First-principles data

| crystal | symmetry | case | functional | remark | result | observed |
|---|---|---|---|---|---|---|
| NaKRbSb | P-3m1 | - | r²SCAN | - | calculated minimum vertical band gap 0.781 eV | - |
| CsScS2 | P63/mmc | - | r²SCAN | - | calculated minimum vertical band gap 2.917 eV | - |
| K4InBrCl4 | Cm | -1.2% biaxial strain in the (001) plane | GGA-PBEsol | - | calculated minimum vertical band gap 3.046 eV | - |
| Zr2Al2BaO8 | P-3 | - | LDA+U | - | calculated minimum vertical band gap 4.437 eV | - |
| C3H9ClSn | P21/m | - | PBEsol+D3(BJ) | - | calculated minimum vertical band gap 4.701 eV | - |
| La4N2O3 | C2/m | (001) biaxial strain, ε = +0.8% | HSE | - | calculated minimum vertical band gap 2.863 eV; strain energy 1.014 meV per atom; ⟨σ∥⟩ (tension positive) 1.108 GPa | - |
| C6H5BrN2 | P-1 | under an applied pressure of 1 GPa | optPBE-vdW | - | calculated minimum vertical band gap 1.948 eV | - |
| CdAg2SiS3Te | Cm | (001) biaxial strain, ε = +0.8% | HSE | - | calculated minimum vertical band gap 1.729 eV; hole effective mass (harmonic mean over directions) 0.791 m_0; strain energy 0.499 meV per atom; ⟨σ∥⟩ (tension positive) 0.451 GPa | - |
| Hg2PdK2Cl8 | C2/m | - | rVV10 | - | calculated minimum vertical band gap 1.469 eV | - |
| LiCs2NF6 | Fm-3m | under an applied pressure of 9 GPa | r2SCANh | - | calculated minimum vertical band gap 4.202 eV | - |
| rock-salt yttrium nitride | - | ε_[001] = -1%, uniaxial | HSE | - | calculated minimum vertical band gap 1.496 eV; strain energy 1.410 meV per atom; σ (uniaxial, tension positive) -3.162 GPa | unstrained YN (Fm-3m): smallest direct gap = 1.45 eV (powder, optical absorption edge) |
| AgSc2AsSe2 | I-4m2 | - | HSE | - | calculated minimum vertical band gap 2.424 eV; hole effective mass (harmonic mean over directions) 0.987 m_0 | - |
| elpasolite YNaCs2Br6 | Fm-3m | (001) biaxial strain, ε = +1.6% | WC | - | calculated minimum vertical band gap 4.168 eV | - |
| C24H10F24N10Rh2 | P-1 | - | HSE | - | calculated minimum vertical band gap 4.268 eV | - |
| CsKSF6 | P312 | on the lattice of CsKSeF6 | MS2 | - | calculated minimum vertical band gap 4.214 eV | - |
| La2SiO5 | C2/c | +3% biaxial strain in the (001) plane | r2SCAN+SOC | - | calculated minimum vertical band gap 4.472 eV | - |
| Nb4Ca2Ba3O15 | P3m1 | - | HSE | - | calculated minimum vertical band gap 4.142 eV | - |
| zinc selenide (ZnSe) | P6_3mc | - | LC-ωPBE | - | calculated minimum vertical band gap 6.896 eV | ZnSe (cubic, F-43m): band gap = 2.67 eV (300 K) |
| Hg2Zn2SSe3 | P3m1 | (0001) biaxial strain, ε = +1.6% | r²SCAN | - | calculated minimum vertical band gap 0.287 eV | - |
| InCd2LiSe4 | I-42m | (001) biaxial strain, ε = -1.5% | PBE0 | - | calculated minimum vertical band gap 2.673 eV | - |
| Bi2CaSr2 | Cmc2_1 | (001) biaxial strain, ε = +2% | optB86b-vdW | doubtful: the gap is so narrow that the bands may be crossed or inverted | calculated minimum vertical band gap 0.041 eV | - |
| ZnAu2SiS4 | Pc | - | r2SCANh | - | calculated minimum vertical band gap 3.184 eV | - |
| W4S3Se5 | Pm | (001) biaxial strain, ε = -1.6% | HSE06@PBE | - | calculated minimum vertical band gap 1.631 eV | - |
| MgLi2SiTe4 | I-4 | - | HSE | - | calculated minimum vertical band gap 2.683 eV | - |
| SrBaO2 | P4/mmm | - | HSE | - | calculated minimum vertical band gap 3.592 eV; Voigt–Reuss–Hill shear modulus 45.76 GPa; Young's modulus (Voigt–Reuss–Hill average) 115.8 GPa; c11 142.6 GPa; c12 53.41 GPa; c13 50.77 GPa | - |
| C18H16S2 | P2_1/c | - | HSEsol | - | calculated minimum vertical band gap 3.476 eV | - |
| AlGa7Se5S3 | P3m1 | (0001) biaxial strain, ε = +1.5% | SOGGA | - | calculated minimum vertical band gap 0.925 eV | - |
| Ni3Na2O4 | Immm | - | HSE | - | calculated minimum vertical band gap 2.961 eV | - |
| C10H5Cl2NO2 | P-1 | under an applied pressure of 2 GPa | mBJ | - | calculated minimum vertical band gap 3.274 eV | - |
| sulfur (S) | P3_221 | ε_[0001] = +0.5%, uniaxial | GLLB-SC | - | calculated minimum vertical band gap 3.853 eV | - |
| In2GaAl2N5 | I-4m2 | - | v2-sregTM | - | calculated minimum vertical band gap 1.087 eV | - |
| 2H-aluminum nitride | - | [11-20], [1-100] shear strain component = +2.25% | GGA-PBEsol | - | calculated minimum vertical band gap 4.059 eV | unstrained AlN (hexagonal, P63mc): band gap = 5.9 eV (293 K) |